According to rigid-ion Morse (force field), zircon (ZrSiO4) (+0.75% biaxial strain in the (001) plane) has a mean atomic volume of 11.0 Å3/atom. Measurements on unstrained ZrSiO4 (I41/amd) find a volume of 10.90 Å³/atom (diffraction).
At the GFN1-xTB (tight binding) level, InB3N2P2 [Imm2] (remark: doubtful: it relaxed to a cell whose proportions differ from the given one's by over 8%) shows a mean atomic volume of 13.2 Å3/atom.
According to PBEsol, rutile WO2 [P42/mnm, #136] (-0.8% biaxial strain in the (001) plane) has a mean atomic volume of 10.9 Å3/atom. When unstrained WO2 (P21/c) is measured, the volume is 11.09 Å³/atom (diffraction).
According to PET-OMat-S (machine-learned potential), SnIn3Cu2Au2 [Pmm2, #25] (+1% biaxial strain in the (010) plane) has a mean atomic volume of 20.4 Å3/atom.
At the PET-MAD-S 1.6 (machine-learned potential) level, tetragonal BaFe2As2 [I4/mmm] (-1% biaxial strain in the (001) plane) shows a mean atomic volume of 19.4 Å3/atom. Measurements on unstrained BaFe2As2 (I4/mmm) find a volume of 20.43 Å³/atom (293 K, diffraction).
At the PET-OMAD-S (machine-learned potential) level, Mo [Im-3m, #229] (+2.4% uniaxial strain along [111]) shows a mean atomic volume of 15.4 Å3/atom. Measurements on unstrained Mo (Im-3m) find a volume of 15.57 Å³/atom (diffraction).
According to PET-OMat-S (machine-learned potential), NiO [R-3m, #166] (+1.5% uniaxial strain along [11-20]) has a mean atomic volume of 9.5 Å3/atom. When unstrained NiO (Fm-3m) is measured, the volume is 9.08 Å³/atom (diffraction).
At the PET-OMat-S (machine-learned potential) level, TeMoO6 [P4/mmm] shows a mean atomic volume of 13.9 Å3/atom.
According to r²SCAN, In2MnO4 [Fd-3m, #227] has a mean atomic volume of 13.2 Å3/atom.
At the vdW-DF-cx level, simple cubic Si shows a mean atomic volume of 16.4 Å3/atom. Measurements on Si (Fd-3m) find a volume of 20.02 Å³/atom (298 K, diffraction).
At the PBEsol level, LaYGa2O6 [P4/mmm] shows a mean atomic volume of 11.4 Å3/atom.
At the PBEsol level, delafossite AlAuO2 [R-3m, #166] (started as C2/m) shows a mean atomic volume of 11.1 Å3/atom.
According to r²SCAN, SnPbLa2O6 [P4/mmm, #123] has a mean atomic volume of 15.3 Å3/atom.
At the ADP (force field) level, fcc Ni (started as Fmmm) shows a mean atomic volume of 10.9 Å3/atom. In experiments on Ni (Fm-3m), the volume is 10.94 Å³/atom (293 K, diffraction).
According to SevenNet-l3i5 (machine-learned potential), TiHfLaNaO6 [F-43m, #216] has a mean atomic volume of 12.8 Å3/atom.
According to LDA, CdZnSe2 [R3m] (-1% biaxial strain in the (0001) plane) has a mean atomic volume of 24.1 Å3/atom.
According to PET-OMat-S (machine-learned potential), Na2PdC2 [P-3m1] (+2.4% biaxial strain in the (0001) plane) has a mean atomic volume of 19.4 Å3/atom.
At the LDA level, SnBaO2 [P4mm, #99] shows a mean atomic volume of 17.3 Å3/atom.
According to PET-MAD-S 1.6 (machine-learned potential), rock-salt AlAs has a mean atomic volume of 18.3 Å3/atom. As measured, AlAs (F-43m) has a volume of 22.67 Å³/atom (diffraction).
At the PBEsol level, VCuBr2F [P2/m] (at 10 GPa) shows a mean atomic volume of 16.8 Å3/atom.
According to GFN1-xTB (tight binding), NbW3SSe7 [P3m1, #156] has a mean atomic volume of 18.3 Å3/atom.
According to MACE-MPA-0 (machine-learned potential), Ge2Si [Pmn21, #31] (-3% uniaxial strain along [001]) has a mean atomic volume of 22.0 Å3/atom.
According to PBE, Ni2Cr3NbC [Fd-3m, #227] has a mean atomic volume of 11.7 Å3/atom.
According to PBEsol, TiSi2O6 [C222, #21] (at 3 GPa) has a mean atomic volume of 15.3 Å3/atom.
At the PET-OMat-S (machine-learned potential) level, GaInLa [P-6m2, #187] (-1.5% biaxial strain in the (10-10) plane) shows a mean atomic volume of 26.5 Å3/atom.
At the MACE-MPA-0 (machine-learned potential) level, CuGdSrO4 [I4mm, #107] shows a mean atomic volume of 12.8 Å3/atom.
At the PBEsol level, VS [Fm-3m, #225] (remark: not the ground state) shows a mean atomic volume of 14.0 Å3/atom. When VS (P63/mmc) is measured, the volume is 14.21 Å³/atom (diffraction).
According to PBEsol, In2PSb [R3m] (+1.5% uniaxial strain along [0001]) has a mean atomic volume of 29.8 Å3/atom.
At the PBEsol level, HfTiSiGe [Pm] shows a mean atomic volume of 16.2 Å3/atom.
At the GFN1-xTB (tight binding) level, hexagonal GaP shows a mean atomic volume of 22.5 Å3/atom. As measured, GaP (F-43m) has a volume of 20.24 Å³/atom (diffraction).
At the PBEsol level, Ni4CoSi10 [R-3m, #166] (+2% uniaxial strain along [0001]) shows a mean atomic volume of 13.0 Å3/atom.
At the SevenNet-0 (machine-learned potential) level, Co2Pd3Ni3Ge8 [Pm] (+1.6% biaxial strain in the (100) plane) shows a mean atomic volume of 14.7 Å3/atom.